Computed values

| Crystal | Symmetry | Case | Method | Remark | Calculated band gap [eV] | observed |
|---|---|---|---|---|---|---|
| CaCl2-type calcium bromide | No. 58 | - | optB86b-vdW | - | 4.52 | - |
| AlOCl | Pmmn | - | SCAN | - | 6.67 | - |
| BaAl4Se7 | No. 7 | on the r2SCAN+rVV10 structure | G₀W₀@r²SCAN | - | 4.12 | - |
| orthorhombic strontium zirconate | No. 62 | on the r2SCAN structure | DD-RSH-CAM with spin-orbit coupling | - | 6.60 | - |
| ferroelectric strontium bismuth niobate | - | on the r2SCAN structure | G₀W₀@r²SCAN | - | 3.97 | band gap = 3.43 eV (powder, UV-visible absorption edge) |
| CsBi3Se5 | Pnma | - | rVV10 | - | 0.92 | - |
| zinc-blende beryllium selenide | No. 216 | on the r2SCAN structure | an optimally tuned hybrid with spin-orbit coupling | - | 4.02 | band gap = 4.3 eV (adamantine, 300 K) |
| Ag8SnSe6 | No. 31 | - | r²SCAN+D4 | it relaxed far from the starting structure | 0.38 | band gap = 0.8 eV (powder, optical absorption) |